Simulation summary

Crystal	Space group	Case	measured	Functional	Remark	Result
CsCl-type RuAl	-	-	volume = 13.39 Å³/atom (diffraction)	DFT (LDA)	-	volume per atom 12.9 Å³ per atom
SnWS$_{3}$Se	P3m1	-	-	PBE+D3(BJ)	-	ΔE$_{f}$ -0.43 eV atom⁻¹
SnO2	-	sheet	-	DFT (PBE)	-	IP 8.33 eV
wurtzite SiGe	-	-	-	revTPSS	doubtful: it includes the strain energy of another functional's geometry	ΔE$_{f}$ 0.05 eV atom⁻¹
Hf$_{2}$ZrSr$_{3}$O$_{9}$	P4/mmm	biaxial ε$_{∥}$ = -2.25%, (110) plane	-	MACE-MPA-0 (machine-learned potential)	-	total energy per atom referenced to zero strain 14.95 meV atom⁻¹; average in-plane normal stress (+ tensile, − compressive) -7.659 GPa
Zn$_{3}$BN$_{3}$	P4/mmm	-	-	DFT (r2SCAN)	-	DOS near E$_{F}$ (about ±0.2 eV) 0.047 states/eV per atom
TiHfN$_{2}$	P4/mmm	-	-	SCAN	-	volume per atom 10.5 Å³ per atom
TaZr$_{2}$TiSi$_{4}$	Pmm2	+0.8% uniaxial strain parallel to [010]	-	PET-OMAD-S (machine-learned potential)	-	volume per atom 16.2 Å³ per atom